* BaGa2HgPt in I-4m2: BLYP volume per atom 25.7 Å³ per atom
* B2 strontia, pressurized to 20 GPa: MACE-MPA-0+D3(BJ) (machine-learned potential) volume per atom 13.1 Å³ per atom; vs experimental value: SrO (Fm-3m) at ambient pressure: volume 17.19 Å³/atom (298 K, diffraction)
* AlCo4GaZr4 in C2/m: MACE-MPA-0 (machine-learned potential) volume per atom 16.0 Å³ per atom
* V2NbCo3 in P4/mmm: HSE06 (remark: doubtful: it relaxed to a cell whose proportions differ from the given one's by over 8%) volume per atom 13.2 Å³ per atom
* NbS2 in R-3m, -3% uniaxial strain along [11-20]: HSE06+D3(BJ) volume per atom 18.0 Å³ per atom
* Co5Ge3Ni in P63/mcm: SevenNet-l3i5 (machine-learned potential) volume per atom 11.6 Å³ per atom
* InGa3Sb3As in R3m: PBEsol volume per atom 28.5 Å³ per atom
* Ca4O2SeTe in Amm2: r2SCAN volume per atom 22.8 Å³ per atom
* C10H8I2N2Pt in C2/c: r2SCAN+D3(BJ)-ATM volume per atom 12.9 Å³ per atom; vs experimental value: volume 13.24 Å³/atom (295 K, diffraction)
* CNNaS in Pbcm: CHGNet 0.3.0 (machine-learned potential) volume per atom 20.7 Å³ per atom; vs experimental value: CNNaS (Pnma): volume 19.36 Å³/atom (diffraction)
* MnCu4S5 in I-4, -1% biaxial strain in the (001) plane: PBEsol volume per atom 16.8 Å³ per atom
* Al3Cu3Ru in R3m: HSE06 volume per atom 13.7 Å³ per atom
* C5H8F4N2O in C2/c: rVV10 volume per atom 8.7 Å³ per atom; vs experimental value: volume 9.04 Å³/atom (93 K, diffraction)
* BiS4Ta in P2/m: rVV10 volume per atom 24.0 Å³ per atom
* Ge2LaRu2Sr in P4mm: r2SCAN volume per atom 22.7 Å³ per atom
* InOPZn in Pmc21: CHGNet 0.3.0 (machine-learned potential) (remark: doubtful: it relaxed to a cell whose proportions differ from the given one's by over 8%) volume per atom 18.6 Å³ per atom